{"formula": "cuprite cuprous oxide", "xc": "SevenNet-l3i5 (machine-learned potential)", "cell volume per atom [Å³ per atom]": 13.1, "lab value": "volume = 12.96 Å³/atom (diffraction)"}
{"formula": "Mn3Sn", "sg": "P63/mmc", "case": "-0.5% (0001) biaxial strain", "xc": "GGA-PBEsol", "cell volume per atom [Å³ per atom]": 13.2}
{"formula": "Ge3Si5C4", "sg": "Pm", "case": "+2.4% (100) biaxial strain", "xc": "MACE-MPA-0 (machine-learned potential)", "remark": "doubtful: it relaxed to a cell whose proportions differ from the given one's by over 8%", "cell volume per atom [Å³ per atom]": 14.0}
{"formula": "cristobalite-type boron phosphate", "case": "-0.5% strain applied along the [100] axis", "xc": "GGA-PBE", "cell volume per atom [Å³ per atom]": 11.0, "lab value": "unstrained BPO4 (I-4): volume = 10.38 Å³/atom (diffraction)"}
{"formula": "WPdSi", "sg": "Pnma", "case": "+2% (001) biaxial strain", "xc": "PET-MAD-S 1.6 (machine-learned potential)", "remark": "doubtful: it relaxed to a cell whose proportions differ from the given one's by over 8%", "cell volume per atom [Å³ per atom]": 14.8}
{"formula": "Ba2Ca3As2O2", "sg": "I4/mmm", "xc": "PET-OMat-S (machine-learned potential)", "cell volume per atom [Å³ per atom]": 25.4}
{"formula": "Zr3CN2", "sg": "C2/m", "case": "+1% strain applied along the [100] axis", "xc": "SevenNet-l3i5 (machine-learned potential)", "cell volume per atom [Å³ per atom]": 12.7}
{"formula": "Sr2HfSnO6", "sg": "P4/m", "xc": "MACE-MPA-0 (machine-learned potential)", "cell volume per atom [Å³ per atom]": 13.8}
{"formula": "GaAlP2", "sg": "P3m1", "case": "+3% uniaxial strain along [0001]", "xc": "GFN1-xTB (tight binding)", "cell volume per atom [Å³ per atom]": 22.3}
{"formula": "HfNb2Mo3N6", "sg": "P-6m2", "case": "0% unlike-species pairs, P-6m2 ordering", "xc": "GGA-PBEsol", "cell volume per atom [Å³ per atom]": 10.3}
{"formula": "HfZrGe2O8", "sg": "I-4", "case": "-1% (100) biaxial strain", "xc": "MACE-MPA-0 (machine-learned potential)", "cell volume per atom [Å³ per atom]": 10.6}
{"formula": "ScTa2Fe", "sg": "P4/mmm", "xc": "LDA", "cell volume per atom [Å³ per atom]": 16.1}
{"formula": "B1 sodium fluoride", "case": "P = 2 GPa", "xc": "r²SCAN", "cell volume per atom [Å³ per atom]": 11.6, "lab value": "NaF (Fm-3m) at ambient pressure: volume = 12.44 Å³/atom (303 K, diffraction)"}
{"formula": "GaAl2P2As", "sg": "Cm", "case": "+3% (001) biaxial strain", "xc": "GFN1-xTB (tight binding)", "cell volume per atom [Å³ per atom]": 22.9}
{"formula": "Ag6GaAlF12", "sg": "R-3m", "xc": "GGA-PBEsol", "cell volume per atom [Å³ per atom]": 13.7}
{"formula": "K2AgLuCl6", "sg": "Fm-3m", "case": "P = 4 GPa", "xc": "PBE+D3", "cell volume per atom [Å³ per atom]": 26.1}
{"formula": "silica (SiO2)", "sg": "I4/mmm", "case": "P = 6 GPa", "xc": "SevenNet-0 (machine-learned potential)", "cell volume per atom [Å³ per atom]": 17.0, "lab value": "SiO2 (P3221) at ambient pressure: volume = 12.56 Å³/atom (298 K, diffraction)"}
{"formula": "WMo", "sg": "R-3m", "xc": "GGA-PBEsol", "cell volume per atom [Å³ per atom]": 16.0}
{"formula": "Ta5TiC3Si3", "sg": "Cm", "xc": "GGA-PBEsol", "cell volume per atom [Å³ per atom]": 13.6}
{"formula": "yttrium tantalate (YTaO4)", "sg": "P-4m2", "xc": "MACE-MPA-0 (machine-learned potential)", "cell volume per atom [Å³ per atom]": 11.7, "lab value": "YTaO4 (P2/c): volume = 12.21 Å³/atom (diffraction)"}
{"formula": "Sc3BN4", "sg": "Pm", "case": "P = 3 GPa", "xc": "GGA-PBEsol", "cell volume per atom [Å³ per atom]": 11.6}
{"formula": "sodium silicide (NaSi)", "sg": "C2/c", "case": "+2.4% (001) biaxial strain", "xc": "SevenNet-l3i5+D3(BJ) (machine-learned potential)", "cell volume per atom [Å³ per atom]": 22.1, "lab value": "unstrained NaSi (C2/c): volume = 24.23 Å³/atom (293 K, diffraction)"}
{"formula": "Ga-jadeite (NaGaSi2O6)", "case": "+0.75% strain applied along the [100] axis", "xc": "GGA-PBE", "cell volume per atom [Å³ per atom]": 11.0, "lab value": "unstrained NaGaSi2O6 (C2/c): volume = 10.42 Å³/atom (235 K, diffraction)"}
{"formula": "SnSi5C2Ge4", "sg": "Cm", "case": "+0.8% strain applied along the [100] axis", "xc": "GGA-PBE", "cell volume per atom [Å³ per atom]": 18.8}